[WC] MgCdZn2O4 [P3m1] (remark: doubtful: it includes the strain energy of another functional's geometry): formation energy = -1.7 eV/atom
[AM05+SOC] Sb2S2Te [I4/mmm] (remark: doubtful): density of states within about 0.2 eV of the Fermi level = 0.154 states/eV per atom
[GGA-PBE] SnSi7C8 [Pm], +2.25% [010]/[001] shear strain: electron effective mass = 0.36 m_e
[r²SCAN] Ta2NbW2C5 [C2/m], +1.5% uniaxial strain along [001]: density of states within about 0.2 eV of the Fermi level = 0.395 states/eV per atom, energy relative to the unstrained cell = 3.141 meV/atom, uniaxial stress, positive in tension = 6.270 GPa
[GGA-PBEsol] Ca2SiO4 [P2_1/c], -4.5% axial strain along [100] at fixed cross-section: electron effective mass = 0.48 m_e
[GW (G0W0 from PBE)] InGaP2 [Pmn2_1]: calculated smallest direct gap = 1.426 eV [observed: InGaP2 (alloy, F-43m): band gap = 1.9 eV (295 K)]
[MACE-MPA-0 (machine-learned potential)] TiMo3N4 [P-6m2]: bulk modulus = 365 GPa
[GFN1-xTB (tight binding)] Sn5Si3 [P3m1], ε_biax = +1.5% in the (0001) plane: energy relative to the unstrained cell = 3.571 meV/atom, mean in-plane stress, positive in tension = 1.309 GPa
[GGA-PBEsol] CuCoNi2 [P-6m2]: density = 9.373 g/cm³, mean distance to the nearest neighbour = 2.438 Å, lattice constant a = 2.464 Å, lattice constant c = 8.081 Å, mean distance from the Cu site to its 12 nearest neighbours = 2.489 Å
[PBE+D3(BJ)] ZnSn3O4 [I4mm], +2% axial strain along [001] at fixed cross-section: lowest optical phonon at the zone centre (negative if imaginary) = 80.78 cm⁻¹, mean electronic relative permittivity = 7.190, long-wavelength refractive index (mean over directions) = 2.681
[GGA-PBEsol] Ba2TiZrO6 [P4/mmm]: density = 6.227 g/cm³, mean distance to the nearest neighbour = 2.178 Å, lattice constant a = 5.756 Å, lattice constant c = 4.103 Å, mean distance from the Ti site to its 6 nearest neighbours = 2.000 Å
[MACE-MPA-0 (machine-learned potential)] TiMoRu2 [P4/mmm]: volume = 15 Å³/atom
[r²SCANh] layered LiCoO2, uniaxial strain ∥ [0001]: +3%: calculated band gap = 3.3 eV
[GGA-PBE] Ag5AuSn2 [Pmm2], lattice parameters set to Ag5CuSn2 values: calculated band gap = 0.0 eV
[GGA-PBEsol] GaAlAsP [Pm]: electron effective mass = 0.30 m_e
[GGA-PBE] PbHgZn2Te4 [Cm], lattice parameters set to CdHgZn2Te4 values: calculated band gap = 0.0 eV